Calculated properties

When the (010) surface of Ba2PtAs2 [C2/m] (6.4 Å film) is calculated with vdW-DF3-opt1, the density of states within about 0.2 eV of the Fermi level is 0.448 states/eV per atom. When a neutral Ca vacancy (site 1 of 2) in Ca8Pt5Au [I-4] (28-atom cell) is calculated with r2SCAN (remark: doubtful: the result may have an error that comes from the set-up or the analysis), the mean outward shift of the defect site's first shell of neighbours is 0.021 Å. When AgCd₄CuGa₂Se₈ [Pm, No. 6] is calculated with HSE06, the volume is 26.3 Å³/atom. We ran MS-B86bl on CsRbSbTl(1 0 0) surface [Imm2, No. 44] (film thickness 9.2 Å) and found that its ionization potential is 1.99 eV. We ran PBEsol on AlCuFeTi [F4̄3m, No. 216] and found that its density of states within about 0.2 eV of the Fermi level is 0.784 states/eV per atom, its mean Fermi velocity is 3.233 10⁵ m/s, its shear modulus (Hill average) is 68.45 GPa, its Young's modulus (Hill average) is 181.6 GPa, its elastic constant C11 is 224.4 GPa and its elastic constant C12 is 150.0 GPa. When a neutral Ta antisite on the Rh site in Rh₂Ta₃V₃ [R32, No. 155] (32-atom host supercell) is calculated with rev-vdW-DF2, the density of states within about 0.4 eV of the Fermi level is 0.900 states/eV per atom. We ran PBEsol on MoN₃Y [Ama2, No. 40] and found that its volume is 14.3 Å³/atom. When Ge₃Si(1 1 0) surface [P2₁/m, No. 11] (H-terminated 10.1 Å slab) is calculated with sX-LDA, the ionization potential is 4.88 eV. We ran HSE06 on a Bi dopant on a Hf site in orthorhombic perovskite HfO₃Sr [Pnma, No. 62] (1-in-8 replacement) (remark: doubtful) and found that its net spin moment of the cell is 0.500 μB and its largest spin moment on one atom is 0.093 μB. When a Li dopant on a Se site (site 2 of 2) in gamma-GaSe [R3m, No. 160] (1-in-14 replacement) is calculated with r²SCAN+D3(BJ), the lattice constant a is 3.714 Å, the lattice constant c is 23.93 Å, the mean distance from the doped site to its 3 nearest neighbours is 2.798 Å and the change in volume per atom is -2.886 %. We ran r²SCAN+D3(BJ)+SOC on anti-NiAs-type NNb and found that its volume is 10.5 Å³/atom. In the lab, it shows a volume of 10.55 Å³/atom (diffraction). When Cd3SSe2 [P63mc] is calculated with PBEsol, the theoretical band gap is 0.61 eV. We ran PBEsol+DMFT on a film with its surfaces parallel to the (100) planes of CoIr₄Ru₄ (film thickness ~8 Å, plane indexed on the ordered lattice) and found that its largest lasting moment of a d shell in the paramagnet is 0.493 μB, its largest instantaneous moment of a d shell is 1.651 μB and its mass enhancement of the quasiparticles is 1.236. When a neutral Zn antisite on the Hg site (next to 2 S and 2 Te) in Hg₂STe₃Zn₂ [Cm, No. 8] (32-atom cell, chemical potentials of the pure elements) is calculated with PBEsol, the formation energy is -0.63 eV. When Cd₂P₄Sr₃ [C2/m, No. 12] is calculated with PBEsol, the lowest optical phonon at the zone centre (negative if imaginary) is 79.06 cm⁻¹. We ran r²SCAN+SOC on AuGe₂Zr₂(1 0 0) surface [P4/mbm, No. 127] (film thickness 10.2 Å) and found that its density of states within about 0.2 eV of the Fermi level is 0.632 states/eV per atom.